* N4 Pb1 Si2 (P2_1/m): PET-OMAD-S (machine-learned potential) lowest optical phonon at the zone centre (negative if imaginary) 13.74 cm⁻¹
* C1 Hf4 N3 (Pmmm), under uniaxial strain of -2.4% in the [001] direction: DFT (PBE) computed band gap 0.0 eV
* GaAlSb2 (P-4m2): WC (remark: without LO-TO splitting) highest zone-center phonon 324 cm-1
* In1 Mg5 (P-62m): DFT (PBEsol) (remark: doubtful) density of states within about 0.2 eV of the Fermi level 0.448 states/eV per atom
* Sb2 Se5 (Fdd2): HSE03 computed band gap 1.6 eV
* Ag3 Co2 Cu11 (P3m1): DFT (PBE) magnetic moment 0.0 μB/atom
* Pt1 Ti1 (P4/mmm): DFT (PBEsol) density of states within about 0.4 eV of the Fermi level 1.134 states/eV per atom
* I1 Rb1 (P6_3/mmc), at a pressure of 1 GPa: DFT (PBE) elastic constant C33 23.87 GPa, elastic constant C44 9.60 GPa
* Fe1 Nb1 O6 Sn2 (Pmm2), under uniaxial strain of +1.6% in the [010] direction: rev-vdW-DF2 longest distance from Sn to its first shell of neighbours 2.668 Å, mean transverse strain -0.709 %
* thortveitite (Sc2Si2O7) (C2/m), +3% biaxial strain in the (001) plane: DFT-LDA hole mass (harmonic mean over directions) 1.954 m_e
* Ge1 Hf1 O6 Sn1 Zr1 (R3m): MACE-MPA-0 (machine-learned potential) volume 15 Å³/atom
* Al1 Ga1 In2 Sb4 (R3m): PBE+D3(BJ) volume 32 Å³/atom
* MoAu7 (Im-3m): DFT (PBE) magnetic moment 0.5 μB/atom
* Al1 Ga2 O6 Sc1 (Cm), at a pressure of 10 GPa: DFT (PBE) (remark: doubtful) hole mass (harmonic mean over directions) 3.250 m_e
* Ge1 Pt1 Si1 Ti1 (Pmn2_1): r2SCAN meta-GGA volume 16 Å³/atom
* Ge1 Si1 (P3m1), at a pressure of 4 GPa: DFT (PBE) (remark: without LO-TO splitting) highest zone-center phonon 491 cm-1 [experiment: Si0.5Ge0.5 (diamond-type random alloy, Fd-3m): highest zone-centre phonon 490 cm⁻¹ (film, 300 K, Raman scattering)]